DFT results

crystal  symmetry  system  method  remark  highest spin magnetic moment among all atomic sites [μ_B]  observed
(10-11)-oriented Nd2CN2O2 surface  #164  6.2 Å thick  DFT (PBEsol)  -  2.837  -
La2HfO5  C2/c  neutral Hf interstitial, 48-atom cell  vdW-DF-cx  doubtful: differences from other cells or methods may come from unequal k-meshes, smearings or other settings  0.648  -
(110)-oriented BaVS3 surface  #20  17.2 Å thick  HSE06 hybrid DFT  -  1.028  -
monoclinic FeAsO4  P21/c  -  r2SCAN meta-GGA  not the ground state  3.973  ordered moment = 4.01 μB (for Fe, 4.2 K, time-of-flight neutron powder diffraction)
ZnOsF6  #143  -  SOGGA  -  1.916  -
theta-Al2O3  #12  Mo_Al defect (6-fold site), 1-in-12 replacement  DFT-LDA  doubtful: differences from other cells or methods may come from unequal k-meshes, smearings or other settings  2.849  -
Co3B2O6  #58  -  DFT (PBEsol)  not the ground state  2.580  -
CrTi2ZrN4  P4/mmm  -  HSE06 hybrid DFT  -  2.651  -